{"compound": "KCuZrSe₃", "space_group": "#63", "method": "HSE06 hybrid DFT", "calculated E_gap [eV]": 1.0, "experiment": "band gap = 0.9 eV (powder, diffuse reflectance)"}
{"compound": "BaMgCdAs₂", "space_group": "#119", "method": "HSE06 hybrid DFT", "calculated smallest direct band-gap energy E_g,dir [eV]": 1.09}
{"compound": "Lu₃BiO₆", "space_group": "#36", "method": "r2SCAN meta-GGA", "crystallographic density D_x [g/cm³]": 10.10, "E_compound − E_competing phases [meV/atom]": 122, "cohesive energy of the solid [eV per atom]": 6.33}
{"compound": "TaBeP", "space_group": "#62", "method": "r2SCAN meta-GGA", "bulk modulus [GPa]": 192}
{"compound": "RbPaS₃", "space_group": "#221", "method": "an optimally tuned hybrid (PBE-based, with a spin-orbit correction)", "calculated difference between the minimum direct gap and the fundamental gap with the optimally tuned hybrid functional [eV]": 0.00}
{"compound": "Ta3MoS8", "space_group": "R3m", "method": "r2SCAN+rVV10", "volume per atom [Å3/atom]": 19}
{"compound": "Rb₄MgI₆", "space_group": "#229", "method": "HSE06 hybrid DFT", "calculated E_gap [eV]": 4.4}
{"compound": "Rb₄CO₂(C₂O₄)₂", "space_group": "#10", "method": "r2SCAN meta-GGA", "crystallographic density D_x [g/cm³]": 2.87, "cohesive energy of the solid [eV per atom]": 5.25}
{"compound": "silicon nitride", "space_group": "#10", "method": "r2SCAN meta-GGA", "volume per atom [Å3/atom]": 11, "experiment": "Si3N4 (P63/m): volume = 10.39 Å³/atom (200 K, diffraction)"}
{"compound": "Ga₂P₃H₃", "space_group": "#9", "method": "r2SCAN meta-GGA", "net magnetization [Bohr magnetons per atom]": 0.0}
{"compound": "La₂GeI₂", "space_group": "#166", "method": "optB86b-vdW", "heat of formation [eV per atom]": -1.3}
{"compound": "BaAuPb", "space_group": "#194", "method": "r2SCAN meta-GGA", "maximum local magnetic moment [μ_B]": 0.13, "magnetic polarization J [T]": 0.07, "magnitude of the spin polarisation of the Fermi-level density of states [%]": 43, "energy advantage of parallel spin alignment over the best alternative arrangement [meV per magnetic atom]": 31}
{"compound": "NaTcO₃", "space_group": "#62", "method": "DFT (PBE)", "net magnetization [Bohr magnetons per atom]": 0.0}
{"compound": "lead hexachloroplatinate", "space_group": "#216", "method": "HSE06 hybrid DFT", "calculated smallest direct band-gap energy E_g,dir [eV]": 2.92}
{"compound": "Sr₂NdFeO₅", "space_group": "#46", "method": "r2SCAN+U", "remark": "4f levels left out", "calculated smallest direct band-gap energy E_g,dir [eV]": 2.97}
{"compound": "α-Sr₂VO₄", "space_group": "#139", "system": "u: 7.3, double counting: following, kelvin: 600", "method": "PBEsol+DMFT at 600 K with U = 7.3 eV, paramagnetic", "DMFT gap in the paramagnetic phase [eV]": 0.0, "mass renormalisation factor within DMFT": 2.4, "Sommerfeld parameter γ per f.u. in dynamical mean-field theory (DMFT) [mJ/(mol K²)]": 36.8, "maximum single-axis long-lived local moment of the paramagnetic phase from DMFT [μ_B]": 0.7, "largest instantaneous local magnetic moment along one axis from DMFT [μ_B]": 1.57, "experiment": "Sr2VO4 (I4/mmm): band gap = 0.2 eV (film, optical conductivity)"}